First-principles data

- rhombohedral NbSeS in R3m: r2SCAN+rVV10 n(Nb 4d) per atom summed over filled states 4.0, n(Se 4p) per atom summed over filled states 4.3, mean energy of the filled selenium 4p states measured from the valence band edge -2.64 eV, n(S 3p) per atom summed over filled states 4.4, mean energy of the filled sulfur 3p states measured from the valence band edge -3.16 eV
- monoclinic La6GeAs2S3 in C2/m: r2SCAN+rVV10 average Bader charge of La 1.63 e, average Bader charge of Ge -1.85 e, average Bader charge of As -1.74 e, average Bader charge of S -1.48 e
- cubic GaZnTi2 in Fm-3m: DFT (r2SCAN) N(EF) 0.60 per eV per atom
- tetragonal SnY2CaC in P4/mmm: DFT (r2SCAN) E_form -0.69 eV atom⁻¹
- monoclinic GaBa3I2 in C2/m: hybrid DFT (HSE06) largest magnitude of the magnetisation integrated over one Ga-centred atomic sphere 0.30 Bohr magnetons
- Hf2RhAs in P21/m: DFT (r2SCAN) ρλ along the worst axis 20.8 ×10⁻¹⁶ Ω m²
- tetragonal Sn2Rh2Ce in P4/nmm: DFT (r2SCAN) E_form -0.77 eV atom⁻¹
- elpasolite-type GaNaK2F6: DFT (r2SCAN) electron effective mass for density of states calculations 0.56 mₑ, effective density of states for electrons at T = 300 K 1e+19 per cm³, energy separation to the next conduction band 3.46 eV, valence-band hole effective mass 5.4 mₑ, valence-band density-of-states effective mass 18 mₑ, NV (300 K) 1.8e+21 per cm³
- orthorhombic nickel diphosphide in Pnnm: DFT (r2SCAN) real part of the relative permittivity at 633 nm 18, absorptive part ε2 of the complex permittivity for 633 nm light 30
- cubic ordered Ba0.5Sr0.5Al2 in F-43m: DFT (r2SCAN) spectral reflectance R(λ) at 450 nm 57 %, spectral reflectance R(λ) at 550 nm 57 %, spectral reflectance R(λ) at 633 nm 65 %, spectral reflectance R(λ) at 650 nm 65 %
- Mg2B in R-3m: DFT (r2SCAN) N(EF) 0.28 per eV per atom
- orthorhombic Ga5Rh in Cmcm: DFT (r2SCAN) n(Rh 4d) per atom summed over filled states 8.4, DOS-weighted average of E − EF over occupied Rh 4d states -3.12 eV, n(Ga 4s) per atom summed over filled states 1.1, DOS-weighted average of E − EF over occupied Ga 4s states -6.33 eV, n(Ga 4p) per atom summed over filled states 1.9, DOS-weighted average of E − EF over occupied Ga 4p states -4.02 eV
- tetragonal sodium europium double molybdate in I-4: DFT (r2SCAN) shear modulus 37.1 GPa, modulus of elasticity in tension 96.1 GPa, Poisson's coefficient ν 0.29, density 5.29 g/cm^3, bulk modulus −V(∂P/∂V) 77.2 GPa, AU 0.41
- orthorhombic NiMoTi3 in Cmcm: DFT (r2SCAN) E_form -0.21 eV atom⁻¹
- BaAg2F4 in I41/a: hybrid DFT (HSE06) computed energy band gap 3.40 eV
- NbMoS4 in Pm: r2SCAN+rVV10 cell volume per atom 18.7 Å3/atom
- cubic IrRuZrHf in F-43m: DFT (r2SCAN) computed fundamental gap including spin–orbit effects 0.00 eV
- monoclinic SnCuLa2 in P2_1/m: DFT (r2SCAN) ⟨V_Bader⟩(La) 27.3 Å^3, ⟨V_Bader⟩(Cu) 24.8 Å^3, ⟨V_Bader⟩(Sn) 37.3 Å^3
- orthorhombic In5Ir3Ca2 in Cmc2_1: DFT (r2SCAN) electronic density of states N(EF) with SO coupling 0.46 per eV per atom
- tetragonal Ga3Ru in P4_2/mnm: DFT (r2SCAN) cell volume per atom 17.6 Å3/atom; vs observed: volume 17.56 Å³/atom (diffraction)
- K6Te2Se in Immm: hybrid DFT (HSE06) computed lowest direct bandgap 2.93 eV, computed fundamental gap including spin–orbit effects 2.73 eV, computed direct gap Eg,dir with spin-orbit coupling included 2.78 eV
- orthorhombic Sn5Au6Nd3 in Pmmn: DFT (r2SCAN) N(EF) 0.35 per eV per atom
- tetragonal NdPrO2Br2 in P4mm: hybrid DFT (HSE06) (remark: 4f levels left out) computed energy band gap 5.56 eV
- tetragonal Sn2Ni9Mo in P4/mmm: DFT (r2SCAN) electronic density of states N(EF) with SO coupling 0.80 per eV per atom